crystal & space group & theory & volume per atom [Å³ per atom] & experiment \\
\hline
RbCu2Cl3 & Cmcm & r²SCAN+rVV10 & 23.6 & - \\
I2TeTh2 & R-3m, rhombohedral & GGA-PBE & 36.9 & - \\
Mn2O6PbTh & Pmc21, orthorhombic & PBE+U & 12.8 & - \\
HfLiSe2 & P63/mmc, hexagonal & r²SCAN & 19.8 & - \\
EuO7RbV2 & R3, rhombohedral & r²SCAN & 18.8 & - \\
Mn3S2Se & P-62m, hexagonal & r²SCAN+rVV10 & 17.7 & - \\
BeCl4CsLi & Ama2, orthorhombic & GGA-PBE & 30.3 & - \\
ReF7 & P-1 & r²SCAN+rVV10 & 12.6 & - \\
Ga3NiZr2 & P63/mmc, hexagonal & r²SCAN & 16.1 & - \\
Co3La2Si3 & P4/nmm, tetragonal & r²SCAN & 17.8 & - \\
Fe3SbAs2O12 & P21/c & r²SCAN+U & 10.2 & - \\
2H-tantalum disulfide & P63/mmc, hexagonal & r²SCAN+rVV10 & 19.5 & volume 19.18 Å³/atom (diffraction) \\
H3Mg2O8V2 & P1, triclinic & r²SCAN+D3 & 8.6 & - \\
SrNi2P4 & Fddd & r²SCAN & 16.7 & - \\
C2CuN2Tl & P21/c, monoclinic & HSE & 22.1 & - \\
Lu2NaNbO6 & Pnnm, orthorhombic & r²SCAN & 13.4 & - \\
YMn2PO & Cmcm & r²SCAN+rVV10 & 15.1 & - \\
MoN & Pnma & GGA-PBEsol & 9.9 & MoN (P63mc): volume 10.01 Å³/atom (diffraction) \\
Tl2MnF5·H2O & Cmcm, orthorhombic & r²SCAN+U+rVV10 & 13.8 & - \\
Hg3La11N5 & Amm2, orthorhombic & r²SCAN & 25.2 & - \\
Fe4B & P4/mbm & r²SCAN & 10.4 & - \\
Cl6K2Ni & Fm-3m, cubic & GGA-PBE & 26.2 & - \\
B2CaO6Sn & R-3c, rhombohedral & r²SCAN & 11.1 & B2CaO6Sn (R-3): volume 10.96 Å³/atom (diffraction) \\
LiMg2Pt & Fm-3m & r²SCAN & 16.2 & - \\